Simulation summary

Within r2SCAN+rVV10, B2 cobalt monosilicide is found to have a near-Fermi-level density of states (DOS, window half-width ≈ 0.4 eV) of 0.492 states/eV per atom, a spin polarization P close to the Fermi level of -63.48 % and a largest atomic spin magnetic moment of 0.968 μB.
Within DFT-PBEsol, copper tantalum niobium oxide (Cu3TaNbO8) in P1, no. 1 (remark: not the ground state) is found to have a spin polarization P close to the Fermi level of -7.93 %, a VRH shear modulus G of 49.33 GPa, an aggregate Young's modulus Y (VRH) of 129.3 GPa, a largest atomic spin magnetic moment of 0.564 μB, a mixing enthalpy with respect to P-1 Cu3Nb2O8 and P-1 Cu3Ta2O8 of 0.249 meV/atom and a ν_H of 0.311.
Within hybrid DFT (HSE06), the (11-20) face of cesium lutetium telluride (CsLuTe2) in R-3m, no. 166 (8.8 Å thick film) is found to have a surface formation energy of 0.33 J/m2.
The (110) face of Ti-Ru-Rh-Al compound TiRuRhAl in F-43m, no. 216 (8.5 Å thick film) was studied in WC (remark: doubtful: it includes the strain energy of another functional's geometry), where its surface formation energy equals 2.59 J/m2.
Within DFT-PBEsol, the Y-Zn compound YZn3 in Pnma, no. 62 is found to have a mean atomic volume of 17.5 Å^3/atom. Experimentally, it has a volume of 18.62 Å³/atom (diffraction).
Within CAM-B3LYP, Li4OBrCl in Cmcm, no. 63 (remark: doubtful: it includes the strain energy of another functional's geometry) is found to have a mixing enthalpy with respect to I4/mmm Li4OBr2 and I4/mmm Li4OCl2 of 6.145 meV/atom.
Within MS0, Rh substituting for Co in MgTaRuCo in F-43m (1 in 8) (remark: doubtful: it includes the strain energy of another functional's geometry) is found to have a ΔE_sub of -1.02 eV.
Within rVV10, a 2D form of indium(II) sulfide in R-3m, no. 166 (number of layers: 2) is found to have a valence band maximum below the vacuum level of 6.20 eV.